DFT results

When orthorhombic InSbO$_2$S$_2$ [Cmmm] is calculated with PET-MAD-S 1.6 (machine-learned potential), the G$_{Hill}$ is 40.49 GPa, the modulus of elasticity (Hill average) is 105.4 GPa, the Poisson's ratio ν$_H$ in the Hill approximation is 0.301, the aggregate compressional wave velocity V$_P$ is 5.188 km s⁻¹, the transverse acoustic velocity v$_T$ in polycrystalline form is 2.765 km s⁻¹ and the Debye characteristic temperature from elastic data is 355.0 K. We ran Stillinger-Weber (force field) on tetragonal Zn$_4$SeTe$_3$ [I-42m] and found that its G$_{Hill}$ is 25.82 GPa, its modulus of elasticity (Hill average) is 68.37 GPa, its single-crystal elastic constant C11 is 91.59 GPa, its single-crystal elastic constant C12 is 51.20 GPa, its single-crystal elastic constant C13 is 51.16 GPa and its single-crystal elastic constant C33 is 91.95 GPa. When orthorhombic RbV$_2$O$_5$ [Pmmn] is calculated with PBEsol, the G$_{Hill}$ is 26.30 GPa, the modulus of elasticity (Hill average) is 65.65 GPa, the largest atomic spin magnetic moment is 0.359 μ_B, the Poisson's ratio ν$_H$ in the Hill approximation is 0.248, the aggregate compressional wave velocity V$_P$ is 4.663 km s⁻¹ and the transverse acoustic velocity v$_T$ in polycrystalline form is 2.699 km s⁻¹. When trigonal Ga$_5$AlN$_6$ [P3m1] is calculated with PBEsol, the G$_{Hill}$ is 108.8 GPa, the modulus of elasticity (Hill average) is 274.3 GPa, the single-crystal elastic constant C11 is 350.1 GPa, the single-crystal elastic constant C12 is 129.7 GPa and the single-crystal elastic constant C13 is 94.73 GPa. We ran SevenNet-0 (machine-learned potential) on tetragonal thallium pertechnetate [I4$_1$/a] and found that its G$_{Hill}$ is 4.20 GPa, its modulus of elasticity (Hill average) is 11.80 GPa, its single-crystal elastic constant C11 is 27.32 GPa, its single-crystal elastic constant C12 is 21.87 GPa, its single-crystal elastic constant C13 is 16.68 GPa and its single-crystal elastic constant C33 is 23.45 GPa. We ran PBE on orthorhombic In$_3$AlSb$_2$P$_2$ [Amm2] (remark: doubtful) and found that its G$_{Hill}$ is 25.15 GPa, its modulus of elasticity (Hill average) is 64.46 GPa, its Poisson's ratio ν$_H$ in the Hill approximation is 0.282, its calculated Vickers hardness (empirical relation) is 3.797 GPa, its aggregate compressional wave velocity V$_P$ is 4.173 km s⁻¹ and its transverse acoustic velocity v$_T$ in polycrystalline form is 2.301 km s⁻¹. We ran PET-OMat-S (machine-learned potential) on orthorhombic InGa$_2$As$_2$Sb [Imm2] and found that its G$_{Hill}$ is 28.26 GPa, its modulus of elasticity (Hill average) is 71.22 GPa, its Poisson's ratio ν$_H$ in the Hill approximation is 0.260, its calculated Vickers hardness (empirical relation) is 4.267 GPa, its aggregate compressional wave velocity V$_P$ is 4.071 km s⁻¹ and its transverse acoustic velocity v$_T$ in polycrystalline form is 2.318 km s⁻¹. In experiments on BaZrO3 (Pm-3m), the shear modulus is 97.2 GPa (polycrystal, 96% dense, 298 K) and the Young's modulus is 240.5 GPa (polycrystal, 96% dense, 298 K). We ran PBEsol on cubic barium zirconate [Pm-3m] and found that its G$_{Hill}$ is 98.28 GPa, its modulus of elasticity (Hill average) is 245.6 GPa, its single-crystal elastic constant C12 is 82.29 GPa, its single-crystal elastic constant C44 is 85.14 GPa and its transverse acoustic velocity v$_T$ in polycrystalline form is 3.957 km s⁻¹. We ran PBEsol on RbNbS3 [Amm2] and found that its G$_{Hill}$ is 17.37 GPa, its modulus of elasticity (Hill average) is 45.68 GPa, its Poisson's ratio ν$_H$ in the Hill approximation is 0.315, its aggregate compressional wave velocity V$_P$ is 4.080 km s⁻¹, its transverse acoustic velocity v$_T$ in polycrystalline form is 2.119 km s⁻¹ and its Debye characteristic temperature from elastic data is 246.2 K. Measurements on GaP (F-43m) find a shear modulus of 56.5 GPa and a Young's modulus of 140 GPa. When wurtzite gallium phosphide [P6$_3$mc] is calculated with GFN1-xTB (tight binding), the G$_{Hill}$ is 39.10 GPa, the modulus of elasticity (Hill average) is 98.68 GPa, the single-crystal elastic constant C11 is 125.9 GPa, the single-crystal elastic constant C12 is 46.18 GPa, the single-crystal elastic constant C13 is 32.91 GPa and the single-crystal elastic constant C33 is 146.4 GPa. We ran SevenNet-0 (machine-learned potential) on tetragonal Ba2HfNbO6 [P4/mmm] and found that its G$_{Hill}$ is 76.87 GPa, its modulus of elasticity (Hill average) is 197.9 GPa, its single-crystal elastic constant C11 is 276.1 GPa, its single-crystal elastic constant C12 is 92.57 GPa, its single-crystal elastic constant C13 is 95.62 GPa and its single-crystal elastic constant C33 is 278.4 GPa. We ran PET-OMat-S (machine-learned potential) on full-Heusler TaFe$_2$Al and found that its G$_{Hill}$ is 140.9 GPa, its modulus of elasticity (Hill average) is 348.6 GPa, its Poisson's ratio ν$_H$ in the Hill approximation is 0.237, its aggregate compressional wave velocity V$_P$ is 6.291 km s⁻¹, its transverse acoustic velocity v$_T$ in polycrystalline form is 3.695 km s⁻¹ and its Debye characteristic temperature from elastic data is 520.5 K.